We ran HSE06 on La3SbSe3 (space group P4/nmm) and found that its computed band gap is 0.00 eV.

We ran HSE06 on Na2Ba(CO3)2 (space group R-3) and found that its computed band gap is 5.75 eV.

When Cu3Re4O12 (space group Im-3) is calculated with r²SCAN, the computed band gap is 0.00 eV.

When Ca2GeSiN4 (space group C2) is calculated with HSE06, the computed band gap is 4.03 eV.

We ran PBE on CrV4N5 (space group Amm2) and found that its computed band gap is 0.00 eV.

When B2 RbBr is calculated with HSE06, the computed band gap is 5.40 eV. Experiment gives RbBr (rocksalt, Fm-3m) a band gap of 7.4 eV.

We ran r2SCANh on Th3PaO8 (space group Cmmm) and found that its computed band gap is 1.73 eV.

When Cu2ZnO4 (space group Fd-3m) (no spin) is calculated with r²SCAN, the computed band gap is 0.00 eV.

We ran HSE06 on K2AuAsS4 (space group P21/m) and found that its computed band gap is 1.78 eV.

When KMg4Sb3 (space group R-3m) is calculated with HSE06, the computed band gap is 1.17 eV.

When Cs2SiH6 (space group Fm-3m) (start: HSE06) is calculated with GW (G₀W₀@HSE06), the computed band gap is 5.11 eV.

When Janus SnSeS (space group P3m1) is calculated with HSE06, the computed band gap is 1.62 eV. When SnSeS (alloy, P-3m1) is measured, the band gap is 1.59 eV (nanostructure, diffuse reflectance).

We ran r²SCAN on EuYF5 (space group P4/nbm) and found that its computed band gap is 0.95 eV.

When BiAuSeCl2 (space group Cmcm) is calculated with HSE06, the computed band gap is 2.22 eV.

When ScCuGa (space group Imm2) is calculated with r²SCAN, the computed band gap is 0.00 eV.

When LiAlS2 (space group Pna21) is calculated with HSE06 with spin-orbit coupling, the computed band gap is 5.32 eV.